First-principles data

- TaLiTeO6 [R3]: DFT-PBEsol net magnetic moment μ 0.00 Bohr magnetons per atom
- Sr16Ge7O32P [P1]: r2SCANh net magnetic moment μ 0.00 Bohr magnetons per atom
- ZnMg3N [Pm-3m], (100)-oriented surface: DFT-r2SCAN (remark: on the Mg2N side of (100), nearest to Mg and N) H2 dissociation barrier starting from the gas-phase molecule at the r2SCAN level 0.634 eV, E_ads(dissociated H2, adjacent fragments, r2SCAN) -0.87 eV, transition-state (TS) energy for H2 splitting at the r2SCAN level 0.63 eV
- Ti3PN [Cmcm]: DFT-r2SCAN density 4.98 g cm⁻³, E_hull (compound itself excluded from the hull) -53 meV per atom, E_coh 5.99 eV/atom, electronic density of states at the Fermi level N(EF) 0.42 per eV per atom
- Zr8C4N3 [C2/m], neutral nitrogen vacancy (V_N): DFT-r2SCAN change in net magnetic moment per vacancy 0.00 μB
- La5Te7 [C2/m]: r2SCAN+rVV10 density 6.02 g cm⁻³, E_hull (compound itself excluded from the hull) 42 meV per atom, E_coh 5.06 eV/atom, electronic density of states at the Fermi level N(EF) 0.17 per eV per atom
- Ni2SnO4 [Fd-3m]: r2SCAN+U highest magnetic moment on any atom 1.70 μB, saturation magnetization 0.00 T, lowest energy among non-FM spin configurations, referenced to FM -4 meV per magnetic atom
- Ni2LaP2 [I4/mmm], (103)-oriented surface, nonmagnetic calculation: DFT-PBEsol work function 3.57 eV
- PtLa8Ba3F32 [P1]: PBE0 computed smallest direct band-gap energy Eg,dir 5.02 eV, density 5.96 g cm⁻³, E_hull (compound itself excluded from the hull) 61 meV per atom
- GaCa3As3 [Pnma], (102)-oriented surface: r2SCAN+rVV10 surface energy γ 0.85 J/m^2
- CuHg2AlSe4 [I-4], interstitial Cu: a hydrogen-like model (on r2SCAN's band mass) (remark: a hydrogen-like estimate) donor energy level below the bottom of the conduction band 0.00 eV, ionization energy of the deepest defect level, measured from the nearer band edge 0.00 eV
- magnesium tantalate [Pbcn]: DFT-r2SCAN bulk modulus B 156 GPa; vs expt.: MgTa2O6 (P42/mnm): bulk modulus = 205.8 GPa (powder, high-pressure synchrotron X-ray diffraction)